Simulation summary

| Crystal | Space group | Method | Volume [Å³ per atom] | expt. |
|---|---|---|---|---|
| NdTbH2I4 | P-6m2 | r2SCAN+rVV10 | 27.5 | - |
| SrCaHf2O6 | Imm2 | r2SCAN meta-GGA | 13.3 | - |
| Sc3BiPO | P21/m | r2SCAN meta-GGA | 21.3 | - |
| Hf5N4 | I4/m | r2SCAN meta-GGA | 12.8 | - |
| W3Te2Se2S2 | P3m1 | r2SCAN+rVV10 | 21.9 | - |
| La4FeZn | C2/c | r2SCAN meta-GGA | 29.9 | - |
| Yb2SiS4 | P21/m | r2SCAN meta-GGA | 21.6 | - |
| Zr4MnFe3 | P4/mmm | r2SCAN meta-GGA | 17.1 | - |
| La3O2N | Fddd | r2SCAN meta-GGA | 17.5 | - |
| GeNbTe4 | Cmc21 | r2SCAN+rVV10 | 28.2 | - |
| Pd | R-3m | r2SCAN meta-GGA | 15.0 | Pd (Fm-3m): volume 14.71 Å³/atom (diffraction) |
| Y4SbTeSe2 | P2/m | r2SCAN+rVV10 | 26.4 | - |